First-principles data

Formula & Space group & Theory & Calculated band gap [eV] & experimental value \\
\hline
Na2MnCl6 & R3 & r²SCAN+U & 1.37 & - \\
CoCl2 & I41/amd & HSE06 & 3.60 & CoCl2 (R-3m): optical gap 3.35 eV (single crystal, charge-transfer absorption edge) \\
Na$_2$Sn$_3$O$_7$ & C2/m & r²SCAN+rVV10 & 2.62 & - \\
BiCl$_3$ & Pca2$_1$ & r²SCAN+D4 & 3.18 & - \\
NbOBr$_2$ & C2 & HSE06 & 1.78 & - \\
CdVO3Cl & C2/m & HSE06 & 3.68 & - \\
CdSeO3 & Pnma & HSE06 & 4.70 & - \\
Na$_2$VSiO$_5$ & P4/nmm & r²SCAN+U & 2.28 & - \\